Computed values

Hf3Zr2S6Se4 [P3m1, trigonal] (P = 0.5 GPa) was studied in PET-OMat-S+D3(BJ) (machine-learned potential) (remark: without LO-TO splitting), where its highest Γ-point phonon frequency equals 343 1/cm. Within rVV10, BiSb3P4Te4 [P1] (remark: without LO-TO splitting) is found to have a highest Γ-point phonon frequency of 378 1/cm. Within r²SCAN, Sc3TiGa2Co6 [Immm, orthorhombic] (remark: doubtful: the cells may be in different spin or electronic states, so their differences needn't come from the stated change) is found to have a density ρ of 7.080 g/cm³, a ⟨d_NN⟩ of 2.537 angstrom, a mean bond length at the Ti site for 8-fold coordination of 2.519 angstrom and a mean bond length at the Ga site for 8-fold coordination of 2.610 angstrom. CdZrZnSn [Pmmm, orthorhombic] was studied in SOGGA, where its formation energy from the elements equals -0.34 eV per atom. As measured, Ba2CdAs2 (Cmc21) has a volume of 32.18 Å³/atom (150 K, diffraction). Within r²SCAN+SOC, Ba2CdAs2 [Cmc21, orthorhombic] is found to have a volume of 32.9 A^3/atom. Mg2PbSnTe4 [P2/m, monoclinic] was studied in GGA-PBEsol, where its ⟨d⟩ from the Te site to its 6 NNs equals 3.081 angstrom. Within MS-B86bl, ordered Sn0.1Si0.4Ge0.5 [R3m, rhombohedral] (remark: doubtful: the gap is so narrow that the bands may be crossed or inverted) is found to have a computed smallest direct gap of 0.205 eV. B2NP [P3m1, trigonal] (P = 16 GPa) was studied in GGA-PBEsol (remark: without LO-TO splitting), where its highest Γ-point phonon frequency equals 1010 1/cm. TiPtNi2 [Cmcm, orthorhombic] was studied in EAM (force field), where its volume equals 13.2 A^3/atom. MgInAlS4 [I-4] was studied in r²SCAN+D4, where its one-third of the trace of the high-frequency dielectric tensor equals 4.505, its zero-frequency electronic refractive index (directional average) equals 2.122 and its signed birefringence (n_ε − n_ω) equals 0.025. Within r²SCAN, AlInV2O8 [C2/m, monoclinic] is found to have a computed electronic band gap of 3.48 eV. Within SevenNet-0 (machine-learned potential), Cu3ZnN [Pm-3m, cubic] is found to have a modulus of rigidity (Hill average) of 22.50 GPa, a Hill-averaged Young's modulus of 63.77 GPa, a c11 of 189.8 GPa, a c12 of 97.68 GPa, a c44 of 13.31 GPa and a ν_VRH of 0.417. Within LDA, CdI2-type nickel dioxide is found to have a volume of 9.1 A^3/atom. Within HSE, Ba2RuN2 [I4/mmm, tetragonal] is found to have a computed electronic band gap of 0.38 eV. LaAgO2 [P63/mmc, hexagonal] was studied in GGA-PBEsol, where its computed electronic band gap equals 2.98 eV. Rh2AuZn3 [Cmmm] was studied in optB86b-vdW, where its formation energy from the elements equals -0.38 eV per atom. Within HSE06+D3(BJ), BiIn3Se6 [Pm, monoclinic] is found to have an electron effective mass of 0.35 mₑ. PtGe3S4Se2Te2 [P1, triclinic] was studied in HSE06+D3(BJ), where its computed electronic band gap equals 0.66 eV. Within GGA-PBEsol, Na2HgBi [Cmcm, orthorhombic] is found to have a computed electronic band gap of 0.00 eV. Pt2B [P63/mmc, hexagonal] was studied in rev-vdW-DF2 (remark: without LO-TO splitting), where its highest Γ-point phonon frequency equals 527 1/cm. Within r²SCAN+D3(BJ)-ATM, BaMgLa2O5 [Immm] is found to have a formation energy from the elements of -3.36 eV per atom. stannite Cu2CdSnSe4 [I-42m] was studied in vdW-DF-cx (remark: without LO-TO splitting), where its highest Γ-point phonon frequency equals 223 1/cm. Within PET-OMAD-S (machine-learned potential), Cd2HgS3 [Cmc21] is found to have a volume of 24.9 A^3/atom. Ti3TaSi2 [Cmmm, orthorhombic] was studied in AM05, where its computed electronic band gap equals 0.00 eV. ZnSiAs2 [R3m] (-2% biaxial strain in the (11-20) plane) was studied in r²SCAN, where its DOS near E_F (about ±0.2 eV) equals 0.096 states/eV per atom, its E_strain equals 6.620 meV per atom and its mean in-plane normal stress in the tension-positive convention equals -2.551 GPa. Within r²SCAN+SOC, AgLaPt [P4/nmm] is found to have a computed electronic band gap of 0.00 eV. In4AlGaP2As4 [Cm, monoclinic] (+1.5% equibiaxial strain in (001)) was studied in HSE, where its volume equals 26.2 A^3/atom. Within GAM, trigonal BaSi2 [P-3m1] (+5.4% shear strain between [0001] and [1-100]) (remark: doubtful) is found to have an E_strain of 11.32 meV per atom and a τ of 2.704 GPa. Within WC, Rb2AuBr [Cmcm] (on the lattice of Rb2AuCl) (remark: without LO-TO splitting) is found to have a highest Γ-point phonon frequency of 125 1/cm. TaSi [P213] was studied in LDA, where its volume equals 15.3 A^3/atom. InGa6As5Sb2 [Imm2, orthorhombic] (P = 1.5 GPa) was studied in r²SCAN, where its largest Ga–ligand distance in the first coordination shell equals 2.594 angstrom and its ΔV/V_0 equals -2.224 %. NaLiAu2F8 [C2/m, monoclinic] (+2.4% equibiaxial strain in (001)) was studied in PBE0 (remark: without LO-TO splitting), where its highest Γ-point phonon frequency equals 613 1/cm.